α-lithium gallium oxide | GW (G0W0@PBE) | calculated bandgap energy 6.15 eV; vs measured: LiGaO2 (Pna21): band gap 5.6 eV (powder, optical band gap)
RhGa3 (Pm-3m, no. 221) | PBE | density of electronic states g(E) within roughly 0.2 eV on either side of the Fermi level 0.592 states/eV per atom
SiGe (Pmma) | GFN1-xTB (tight binding) | atomic volume 23.1 A^3/atom
CaAlSiH (P3m1, no. 156), under biaxial strain of -3% in the (0001) plane | GLLB-SC | hole effective mass mh* harmonically averaged over directions 0.494 m₀
hexagonal molybdenum phosphide | r2SCAN | density of electronic states g(E) within roughly 0.2 eV on either side of the Fermi level 0.371 states/eV per atom | mean Fermi velocity ⟨vF⟩ 6.425 10⁵ m/s | orientationally averaged unscreened plasma frequency 5.523 eV | ħω_p,ab 5.210 eV | intraband plasma energy for polarisation parallel to the c axis 6.100 eV | direction-averaged ρλ 11.30 10⁻¹⁶ Ω m²
cubic VFeSb | PBEsol | atomic volume 15.6 A^3/atom
α-zirconium, P = 3 GPa | PBEsol | relative volume change -2.904 %
Ti2AlC MAX phase | LDA | atomic volume 13.3 A^3/atom
β-HGaO2 | LDA | calculated bandgap energy 3.75 eV; vs measured: HGaO2 (Pnma): band gap 4.9 eV (nanostructure, UV-vis absorption)
RuSe2 (Pa-3), at 3 GPa | PET-OMAD-S (machine-learned potential) | polycrystalline P-wave velocity 5.969 km/s | polycrystalline transverse sound velocity 3.532 km/s | Debye temperature derived from elastic moduli 453.9 K
half-Heusler LuNiSb | LDA | atomic volume 19.0 A^3/atom; vs measured: volume 20.04 Å³/atom (diffraction)
ordered Cd0.5Hg0.5S (P3m1, no. 156), P = 4 GPa | Stillinger-Weber (force field) | atomic volume 23.6 A^3/atom
WGeSi (I4mm, no. 107) | MACE-MPA-0 (machine-learned potential) | atomic volume 14.4 A^3/atom
hexagonal InGaO3 | PBEsol | lowest optical-branch frequency at the BZ center (negative for an imaginary mode) 82.20 cm-1 | average lattice thermal conductivity at 300 K 21.25 W/(m·K) | lattice contribution to the thermal conductivity normal to the c axis at 300 K 21.85 W/(m·K) | lattice thermal conductivity parallel to c (300 K) 20.06 W/(m·K) | average κL at 300 K (isotopically pure) 21.34 W/(m·K)
Ge2Si (I4_1/amd, no. 141), under biaxial strain of +1% in the (001) plane | PBEsol | (001) out-of-plane strain -0.794 %
ordered In0.25Ga0.5Al0.25As (I-42m, no. 121) | PBEsol | elastic modulus C33 101.3 GPa | elastic modulus C44 47.72 GPa | ν_VRH 0.263 | HV (empirical estimate) 5.596 GPa | polycrystalline P-wave velocity 4.796 km/s | polycrystalline transverse sound velocity 2.718 km/s
ordered In0.5Al0.5N (Pmc2_1, no. 26) | r2SCAN+D3(BJ) | me* 0.20 m₀
ordered Ga0.5Al0.5N (P3m1, no. 156), under biaxial strain of -1.2% in the (0001) plane | optB88-vdW | calculated bandgap energy 2.72 eV
GaBNP (P3m1, no. 156) | PBEsol | elastic modulus C13 50.47 GPa | elastic modulus C33 440.5 GPa | elastic modulus C44 84.67 GPa | ν_VRH 0.212 | HV (empirical estimate) 18.00 GPa | polycrystalline P-wave velocity 8.561 km/s
BaScGeH (P-6m2) | PBEsol | G_Hill 28.67 GPa | VRH Young's modulus 72.31 GPa | ν_VRH 0.261 | polycrystalline P-wave velocity 4.271 km/s | polycrystalline transverse sound velocity 2.428 km/s | Debye temperature derived from elastic moduli 287.5 K
chalcopyrite silver aluminium telluride | PET-OMAD-S (machine-learned potential) | atomic volume 30.0 A^3/atom; vs measured: volume 29.31 Å³/atom (diffraction)
AgCuSn2 (P-3m1) | PBEsol | lowest optical-branch frequency at the BZ center (negative for an imaginary mode) 97.83 cm-1 | ρph(300 K) in the ab plane 6.991 micro-ohm cm | 300 K lattice-scattering resistivity along c 11.11 micro-ohm cm | λ 0.388 | mean free path of electrons at 300 K 13.19 nm
AlBN2 (P-4m2, no. 115) | HSE06@PBE | calculated smallest valence-to-conduction band gap at the same k-point 4.517 eV
calcite calcium carbonate, under biaxial strain of +0.8% in the (0001) plane | PBEsol (remark: without LO-TO splitting) | highest optical phonon frequency at Γ 1427 cm-1; vs measured: CaCO3 (calcite, R-3c): highest zone-centre phonon 1440 cm⁻¹ (powder, film, micro-Raman)
GaAl2N3 (P3m1, no. 156) | PBEsol on HSE06 bands with spin–orbit coupling | μh (⊥ c, 300 K) 46.14 cm² V⁻¹ s⁻¹ | c-axis μp at 300 K 2.390 cm² V⁻¹ s⁻¹ | mean μp within the strained plane at T = 300 K 46.14 cm² V⁻¹ s⁻¹ | hole mobility μh normal to the plane of strain at 300 K 2.390 cm² V⁻¹ s⁻¹
β-brass (CuZn) (Pm-3m, no. 221), under biaxial strain of +2% in the (111) plane | PBEsol | lowest optical-branch frequency at the BZ center (negative for an imaginary mode) 186.8 cm-1
VNi2 (Immm, no. 71), lattice parameters set to VPt2 values | PBEsol | density of electronic states g(E) within roughly 0.2 eV on either side of the Fermi level 1.154 states/eV per atom | mean Fermi velocity ⟨vF⟩ 2.705 10⁵ m/s
IrPtNiAl3 (P4mm, no. 99) | PET-OMat-S (machine-learned potential) | lowest optical-branch frequency at the BZ center (negative for an imaginary mode) 63.69 cm-1
AgCuSn (R3m, no. 160) | PET-MAD-S 1.6 (machine-learned potential) | G_Hill 24.83 GPa | VRH Young's modulus 67.76 GPa | elastic modulus C11 102.8 GPa | elastic modulus C12 64.50 GPa | elastic modulus C13 70.09 GPa | elastic modulus C33 149.3 GPa
scheelite-type barium tungstate (I4_1/a, no. 88) | HSE06@PBE | calculated smallest valence-to-conduction band gap at the same k-point 6.509 eV
antifluorite rubidium selenide, under biaxial strain of +2.4% in the (001) plane | HSE06@PBE | calculated bandgap energy 2.56 eV
ordered Ga0.5Al0.5Sb (P-4m2, no. 115), under biaxial strain of +0.75% in the (001) plane | PBEsol (remark: without LO-TO splitting) | highest optical phonon frequency at Γ 321 cm-1